compound, symmetry, theory, cell volume per atom [Å^3/atom], measured
InRuCo2C, Cmmm, PBEsol, 11.7, -
HfTiGe, I4/mmm, PBEsol, 17.2, -
Ba3SrO4, Cmmm, PBEsol, 19.7, -
TiIrZn2, F-43m, PBEsol, 14.1, -
Ca5Ga, P4/mmm, MACE-MPA-0 (machine-learned potential), 36.1, -
TaNb2Si6, C222, PBEsol, 14.4, -
Sc2Co2Si, Immm, r²SCAN, 15.0, -
hafnium triselenide, P2_1/m, rVV10, 24.4, -
Cs2K2Mg4Sb3As, I4mm, HSE06, 33.7, -
La8AsP2NS3, C2/m, GAM, 28.6, -
ScInO, R-3m, PBEsol, 17.3, -
Hf4Zr2AlAs2, Amm2, r²SCAN, 19.8, -
Rb2HgGeSe4, I-4, HSE06, 33.1, -
VMo6, R-3m, PBEsol, 15.0, -
rock-salt lanthanum monoselenide, Fm-3m, PET-OMat-S (machine-learned potential), 28.4, volume 27.82 Å³/atom (diffraction)
Sc4GeO8, C2/m, r2SCAN+D3(BJ)-ATM, 11.8, -